Calculated properties

LC-ωPBE gives Mn3MgSeTe3 (space group C2, #5) a highest spin magnetic moment among all atomic sites of 4.456 Bohr magnetons.
r2SCAN+D3(BJ) predicts that HgAt2 (space group Cmc21, #36) has a calculated band gap Eg of 1.61 eV.
Measurements on SnCaN2 (R-3m) find a band gap of 2.3 eV (UV-vis diffuse reflectance). mBJ gives SnCaN2 (space group P4/nmm, #129) a calculated Eg (direct) of 2.350 eV.
PET-OMat-S (machine-learned potential) predicts that GaBNSb (space group P3m1) (+1.2% biaxial strain in the (0001) plane) has a strain energy per atom of 3.224 meV/atom and a half-trace of the in-plane stress tensor (compression negative) of 2.717 GPa.
In the lab, unstrained Mg3BN3 (P63/mmc) shows a volume of 12.46 Å³/atom (diffraction). rev-vdW-DF2 gives Mg3BN3 (magnesium boron nitride) (space group P63/mmc, #194) (-0.75% biaxial strain in the (0001) plane) a mean atomic volume of 12.6 A^3/atom.
DFT (r2SCAN) predicts that AcNaSbH (space group P-6m2, #187) has an enthalpy of formation of -0.83 eV/atom.
DFT (LDA) gives CsK2I3 (space group P-3m1) a calculated band gap Eg of 3.50 eV.
In experiments on unstrained SnO2 (rutile, P42/mnm), the highest zone-centre phonon is 779.5 cm⁻¹ (powder, 80 K, Raman spectroscopy). DFT (PBEsol) predicts that alpha-PbO2-type SnO2 (space group Pbcn) (+3.6% shear strain between [010] and [100]) (remark: without LO-TO splitting) has a highest optical phonon frequency at Γ of 718 cm⁻¹.
DFT (r2SCAN) gives AgCaP (space group P63/mmc, #194) a minimum optical phonon frequency ω_min at the Γ point (imaginary modes negative) of 50.75 cm⁻¹, a κl,avg (300 K) of 2.516 W m-1 K-1, a κL (⊥ c, 300 K) of 2.687 W m-1 K-1, a phonon thermal conductivity along the c-axis at 300 K of 2.173 W m-1 K-1 and a Tr(κL)/3 at 300 K with zero isotopic mass variance of 2.529 W m-1 K-1.
SevenNet-l3i5 (machine-learned potential) gives BiK3F6 (space group R3, #146) a G_VRH of 11.83 GPa, a Hill-averaged Young's modulus of 30.97 GPa, an elastic modulus C11 of 48.19 GPa, an elastic modulus C12 of 24.72 GPa, an elastic modulus C13 of 18.48 GPa and an elastic modulus C33 of 32.17 GPa.
HSE06+D3(BJ) predicts that Hf3Se5Te (space group P3m1) has a density of states N(E) averaged over approximately EF ± 0.2 eV of 0.078 states/eV per atom.
MACE-MPA-0 (machine-learned potential) predicts that NaSbO2 (sodium antimonite) (space group C2/c, #15) has an enthalpy of formation of -1.65 eV/atom.